formula; symmetry; case; experimental value; theory; remark; result
Ga3AlAsSb3; R3m, rhombohedral; -; -; PBEsol; -; lowest zone-centre optic mode frequency (negative when imaginary) 36.49 cm-1
PdMg2; Fm-3m, cubic; -; -; rev-vdW-DF2; -; volume 21 Å³ per atom
ordered SnS1.5Se0.5; Pm, monoclinic; biaxial ε_∥ = +3%, (100) plane; -; HSE06; -; theoretical min. direct gap 1.513 eV
Gd3Pd2Si3; Cmcm, orthorhombic; -; -; PBE+U; -; "a 4.280 Å; lattice parameter b 10.62 Å; lattice constant c 14.25 Å"
ordered Ta0.5Nb0.5C; P-6m2, hexagonal; -; -; PBEsol; -; volume 13 Å³ per atom
SiGe7; P-43m; +2% biaxial strain in the (110) plane, other dimensions held; -; MACE-MPA-0 (machine-learned potential); -; "strain energy E_s 9.819 meV per atom; mean in-plane stress σ_∥ (positive = tensile) 3.241 GPa"
Ge2SbGaTe5; P3m1, trigonal; -; -; r²SCAN+rVV10; -; density of electronic states g(E) within roughly 0.2 eV on either side of the Fermi level 0.252 states/eV per atom
Na2AlBC2; P-6m2, hexagonal; under an applied pressure of 2 GPa; -; PET-MAD-S 1.6 (machine-learned potential); -; volume 12 Å³ per atom
wurtzite indium phosphide; P6_3mc, hexagonal; biaxial ε_∥ = -1%, (11-20) plane; InP (P63mc): hole mass 0.81 m_e (nanostructure, along c, magneto-photoluminescence up to 29 T); mBJ; -; hole effective mass (harmonic mean over directions) 0.309 m₀
GeSb2S4; -; freestanding sheet, both in-plane lattice constants changed by -0.5%; -; PBEsol; -; "average nearest-neighbor distance 2.630 Å; thickness between the outermost atoms 9.864 Å; minimum first-shell coordination distance d_min of Sb 2.634 Å; distance from Sb to its farthest first-shell neighbor 2.856 Å"
KAs2; Fd-3m, cubic; -; -; LAK; doubtful; density of electronic states g(E) within roughly 0.2 eV on either side of the Fermi level 0.769 states/eV per atom
molybdenum mononitride (MoN); P6_3/mmc, hexagonal; biaxial ε_∥ = -1%, (0001) plane; -; revPBE; -; "density of states at the Fermi energy 0.377 states/eV per atom; strain energy E_s 4.592 meV per atom; mean in-plane stress σ_∥ (positive = tensile) -7.256 GPa"
HgSn4S2Te3; I4mm, tetragonal; under an applied pressure of 1 GPa; -; PBEsol; -; volume 27 Å³ per atom
Ge2PBr; -; freestanding sheet, both in-plane lattice constants changed by -2%; -; LDA; -; electron affinity 4.5 eV
Gd2HfRh5B2; P4/mbm, tetragonal; -; -; PBE+U; -; largest on-site spin moment 6.890 μB
ordered CdS0.75Te0.25; Cm, monoclinic; -; -; PET-MAD-S 1.6 (machine-learned potential); -; "G_VRH 14.46 GPa; modulus of elasticity (Hill average) 39.71 GPa; Poisson's ratio ν_H in the Hill approximation 0.373; polycrystalline longitudinal sound velocity 3.757 km/s; speed of sound (shear waves, polycrystal) 1.689 km/s; Debye temperature from elastic constants 187.7 K"